monoclinic CuVTe2 [P2_1/m], spins up-up-down-down
functional: LDA
largest spin moment on one atom: 1.404 μB
energy relative to the parallel start: -8.332 meV per V atom

orthorhombic Mn3MgSeTe3 [Amm2], on the lattice of MgZn3SeTe3
functional: r2SCAN
largest spin moment on one atom: 4.452 μB

tetragonal V5Te4 [I4/m]
functional: HSE06
remark: doubtful
largest spin moment on one atom: 2.544 μB

trigonal VTi2SSe5 [P3m1], +3% shear strain between [11-20] and [1-100]
functional: HSE06+D3(BJ)
largest spin moment on one atom: 1.485 μB

α-NiMoO4 [C2/m], +1.6% biaxial strain in the (001) plane
functional: PBEsol
largest spin moment on one atom: 1.526 μB
energy relative to the unstrained cell: 4.087 meV/atom
mean in-plane stress, positive in tension: 3.375 GPa
measured: unstrained NiMoO4 (C2/m): ordered moment 1.45 μB (for Ni, 1.5 K, neutron powder diffraction)

monoclinic Sn2VTiS8 [P2/m], +2% biaxial strain in the (001) plane, other dimensions held
functional: HSE06+D3(BJ)
largest spin moment on one atom: 1.069 μB

rhombohedral Al3CrHg2O8 [R-3m]
functional: HSE06
largest spin moment on one atom: 2.923 μB

rhombohedral CrCsTe2 [R3m], at 1.5 GPa
functional: PBEsol
largest spin moment on one atom: 3.041 μB
magnetocrystalline anisotropy (positive for an easy axis): 0.073 meV/atom
magnetocrystalline anisotropy per volume (positive for an easy axis): 0.392 MJ/m³
orbital moment of the most magnetic element: 0.038 μB